DFT results

compound  symmetry  case  expt.  functional  remark  result
ZnCaSi(11-20) surface  P63/mmc, No. 194  4.2 Å slab  -  HSE06 hybrid DFT  -  theoretical smallest direct gap 0.575 eV
MnNb2Si2(100) surface  P4/mbm, No. 127  6.3 Å slab  -  r2SCAN+rVV10  not the ground state; doubtful: it includes the strain energy of another functional's geometry  surface energy 2.9 J/m²
IrY2LaO7  Cmcm, No. 63  -  -  SevenNet-0 (machine-learned potential)  -  elastic Debye temperature 418.6 K
BiZnTiLa2AsO2  I212121, No. 24  -  -  PBEsol+DMFT  -  largest lasting moment of a d shell in the paramagnet 0.547 μB; largest instantaneous moment of a d shell 1.736 μB; mass enhancement of the quasiparticles 1.357
scheelite VErO4(001) surface  -  5.5 Å slab  -  DFT (PBEsol)  -  mean distance to the nearest neighbour 1.796 Å; distance between the film's outermost nuclei 4.531 Å; shortest distance between two atoms 1.683 Å
zeta-V4C3(10-11) surface  -  5.0 Å slab  -  r2SCAN meta-GGA  -  work function 4.8 eV
CoZr2  I4/mcm, No. 140  -  volume 18.62 Å³/atom (diffraction)  DFT (PBEsol)  -  volume 18 Å³ per atom
Rb2HOBr(010) surface  P21/m, No. 11  8.8 Å slab  -  DFT (PBEsol)  -  ionization potential 4.6 eV
Ag3SiTe4(010) surface  Pmn21, No. 31  7.6 Å slab  -  DFT-LDA  doubtful: it includes the strain energy of another functional's geometry  surface energy 0.3 J/m²
Na6AsBi  P-6m2  (11-20) surface, 5.2 Å film  -  DFT (PBEsol)  -  ionization potential 2.9 eV
Ga12FeMn  Amm2, No. 38  -  -  DFT (PBEsol)  -  density of states within about 0.4 eV of the Fermi level 0.375 states/eV per atom
USbSe  P4/nmm  -  ordered moment 1.5 μB (ZrSiS type, for U)  r2SCAN meta-GGA  -  density of states within about 0.2 eV of the Fermi level 0.635 states/eV per atom; spin polarisation near the Fermi level 73.21 %; largest spin moment on one atom 2.596 μB
Zr3B4(100) surface  Immm, No. 71  8.0 Å slab  -  r2SCAN+rVV10  -  surface energy 3.1 J/m²
Sn2Au3Ge2(001) surface  C2/m, No. 12  18.7 Å slab  -  DFT (PBEsol)  -  density of states within about 0.2 eV of the Fermi level 0.387 states/eV per atom
Cu3Ni2Co2  R3m, No. 160  Fe substituting for Ni (FeNi) (site 1 of 2), 25% Fe substitution  -  r2SCAN meta-GGA  -  lattice constant a 2.493 Å; lattice constant c 43.20 Å; mean distance from the doped site to its 12 nearest neighbours 2.512 Å; change in volume per atom 1.019 %
La2CoAg  P21/m  -  -  mBEEF  doubtful: it includes the strain energy of another functional's geometry  energy of formation -0.2 eV per atom